formula; symmetry; case; lab value; method; remark; result
BiSb3Se3Te3; -; 2D form; -; GGA-PBEsol; doubtful; IP 5.54 eV
chalcopyrite copper gallium diselenide; -; at 6 GPa; -; GGA-PBEsol; -; volume strain εV -6.785 %
HfTi2N2O; I4mm; -; -; GGA-PBEsol; -; "density of states within about 0.2 eV of the Fermi energy 0.464 states/eV per atom; modulus of rigidity (Hill average) 132.8 GPa; Young's modulus (Voigt–Reuss–Hill average) 340.4 GPa; elastic stiffness constant C11 458.3 GPa; elastic stiffness constant C12 236.7 GPa; elastic stiffness constant C13 117.7 GPa"
InGaAl2N4; Cm; +4.5% uniaxial strain along [001], other dimensions held; -; PBE+D4; -; "strain-induced change in total energy 22.36 meV atom⁻¹; tension-positive uniaxial stress 12.88 GPa"
rhombohedral Ba2BiTaO6; -; -; Ba2BiTaO6 (R-3): band gap = 3.2 eV (film, 40 nm, optical absorption); B3LYP+D3(BJ)-ATM; -; calculated Eg 4.03 eV
GeC (germanium carbide); P6_3/mmc; -; -; GGA-PBEsol; -; mean atomic volume 10.5 A^3/atom
ordered Zr0.25Ti0.75O2; Cm; -; -; r²SCAN; -; mean atomic volume 12.6 A^3/atom
IrRh2Co9; P-62m; -; -; DFT-LDA; -; "spin polarisation in the vicinity of the Fermi level -18.03 %; largest single-site spin moment (m_max) 1.688 μ_B"
ordered Si0.5Sn0.5; P6_3/mmc; -; -; GFN1-xTB (tight binding); -; mean atomic volume 18.9 A^3/atom
Cd4MnSe5; R3m; at 2 GPa; -; GGA-PBEsol; doubtful: the average over energy may be far from the value at the Fermi level itself, and can even change the other way; density of states within about 0.2 eV of the Fermi energy 0.011 states/eV per atom
TaWMoN3; R3; +4.5% biaxial strain in the (0001) plane; -; GGA-PBEsol; doubtful: the average over energy may be far from the value at the Fermi level itself, and can even change the other way; density of states within about 0.2 eV of the Fermi energy 0.519 states/eV per atom
Zr3Ge3Si6N16; P1; -; -; PET-OMat-S+D3(BJ) (machine-learned potential); -; wavenumber of the lowest-lying optical phonon at the Brillouin zone centre (negative if imaginary) 105.6 1/cm